## Al4P2BiSb in Pmm2, +2.4% uniaxial strain along [010], other dimensions held
PBE0 results
calculated lowest direct bandgap: 1.426 eV

## cubic perovskite strontium hafnate
PBE+U results
calculated lowest direct bandgap: 4.052 eV
experiment: SrHfO3 (Pnma): band gap = 6.1 eV (film, spectroscopic ellipsometry)

## orthorhombic Pt3Zn3AlSn in Amm2
DFT-PBE results
enthalpy of formation: -0.4 eV/atom

## monoclinic ordered Sn0.5Ge0.5Sb2Te4 in Cm
PBEsol0 results
remark: doubtful: the step to a band edge, which was taken from another method's bands, may not hold here
calculated electronic band gap: 1.1 eV

## hcp aluminum in P63/mmc, initially HCP
MACE-MPA-0 (machine-learned potential) results
mean atomic volume: 16 Å^3/atom
experiment: Al (Fm-3m): volume = 16.41 Å³/atom (diffraction)

## monoclinic B2NP in Cm
MACE-MPA-0 (machine-learned potential) results
lowest Γ-point phonon frequency excluding acoustic modes (imaginary reported as negative): 218.6 cm^-1

## rhombohedral Ga2InN3 in R3, -0.8% [0001] uniaxial strain
DFT (r2SCAN) results
unit-cell edge length a: 5.743 angstrom
cell length c: 16.02 angstrom
crystal density: 6.451 g/cc
average nearest-neighbor distance ⟨dNN⟩: 1.976 angstrom
shortest Ga–neighbor distance in the first coordination shell: 1.920 angstrom
longest Ga–neighbour distance in the first coordination sphere: 2.021 angstrom

## tetragonal HfGeZrTiO8 in I-4, biaxial ε∥ = +2.4%, (001) plane
DFT (r2SCAN) results
mean atomic volume: 11 Å^3/atom

## TaIrCo2 in P4/mmm, +1.12% shear strain between [110] and [001]
DFT (LDA) results
density of states within about 0.2 eV of the Fermi energy: 0.877 states/eV per atom
average vF: 2.942 10⁵ m/s

## trigonal HfW2Mo3N6 in P-3m1
PET-OMAD-S (machine-learned potential) results
remark: without LO-TO splitting
highest-frequency Γ mode without LO–TO splitting: 611 cm^-1

## triclinic Si2GeN4 in P1, -0.5% [010] uniaxial strain
DFT-PBEsol results
static dielectric constant: 9

## bcc antimony
DFT (r2SCAN) results
crystal density: 7.529 g/cc
average nearest-neighbor distance ⟨dNN⟩: 3.268 angstrom
unit-cell edge length a: 3.773 angstrom
minimum pair distance r_min around Sb sites: 3.268 angstrom
experiment: Sb (grey, R-3m): density = 6.68 g/cm³ (293 K)

## cubic Au4NF in P-43m, 10 GPa
DFT (r2SCAN) results
mean atomic volume: 17 Å^3/atom

## hexagonal Ni3InBi in P-6m2
DFT (LDA) results
lowest Γ-point phonon frequency excluding acoustic modes (imaginary reported as negative): 69.50 cm^-1

## monoclinic ZrGe3O8 in P2/m
DFT-PBE results
mean atomic volume: 11 Å^3/atom

## orthorhombic In3AlSbN3 in Pmm2
PET-MAD-S 1.6 (machine-learned potential) results
incompressibility: 102 GPa

## cubic V3WC4 in Pm-3m
MACE-MPA-0 (machine-learned potential) results
mean atomic volume: 9 Å^3/atom

## cubic HfN (hafnium nitride) in F-43m
DFT (LDA) results
remark: doubtful: it includes the strain energy of another functional's geometry
ΔE (vs. P63/mmc phase): 350.4 meV/atom

## cubic PbNbO3 in Pm-3m
DFT-PBEsol results
enthalpy of formation: -2.1 eV/atom

## cubic MnCd3O4 in Pm-3m
DFT (LDA) results
remark: not the ground state
DOS(EF): 0.120 states/eV per atom
electron spin polarization in an energy window around EF: 84.20 %
largest on-site spin moment: 4.311 Bohr magnetons

## rhombohedral iron(III) fluoride
DFT (LDA) results
largest on-site spin moment: 4.111 Bohr magnetons
experiment: ordered moment = 4.45 μB (rhombohedral, for Fe, neutron diffraction)

## Bi5AsSe3Te3 in P3m1
rVV10 results
lowest Γ-point phonon frequency excluding acoustic modes (imaginary reported as negative): 17.32 cm^-1

## HfSn2SSe5, sheet, +0.75% biaxial strain in its plane
DFT-PBEsol results
average nearest-neighbor distance ⟨dNN⟩: 2.646 angstrom
vertical distance between the top and bottom atoms: 3.256 angstrom
shortest S–neighbor distance in the first coordination shell: 2.507 angstrom
longest S–neighbour distance in the first coordination sphere: 2.726 angstrom

## monoclinic ordered Y3Sc0.5In0.5N4 in C2/m, +2.25% [001] uniaxial strain
DFT-PBE results
longest Y–neighbour distance in the first coordination sphere: 2.491 angstrom
average Poisson strain: -0.466 %

## Bi2SbNi3O9 in C2/m
PBE+U results
enthalpy of formation: -1.4 eV/atom

## tetragonal Sr2PdHgO4 in P4/mmm
DFT (LDA) results
remark: doubtful
density of states within about 0.2 eV of the Fermi energy: 0.224 states/eV per atom

## rock salt indium nitride in Fm-3m, biaxial ε∥ = +2.4%, (001) plane
PW91 results
mean atomic volume: 13 Å^3/atom
experiment: unstrained InN (P63mc): volume = 15.39 Å³/atom (diffraction)

## tetragonal Ba2YCu3O8 in P4/mmm, biaxial ε∥ = -1%, (001) plane
DFT-PBEsol results
mean atomic volume: 12 Å^3/atom

## monoclinic ordered Si0.5Ge0.125Sn0.375 in Cm
DFT (LDA) results
enthalpy of formation: 0.2 eV/atom

## Zn8S7Se in P3m1, at 20 GPa
DFT (LDA) results
calculated electronic band gap: 2.2 eV

## InF3 in Pm-3m, -3% biaxial strain in the (110) plane, other dimensions held
DFT-PBE results
electron effective mass: 0.42 mₑ

## hexagonal TaTi4N5 in P-6m2
MS2 results
density of states within about 0.2 eV of the Fermi energy: 0.381 states/eV per atom
electron spin polarization in an energy window around EF: 27.83 %
largest on-site spin moment: 0.633 Bohr magnetons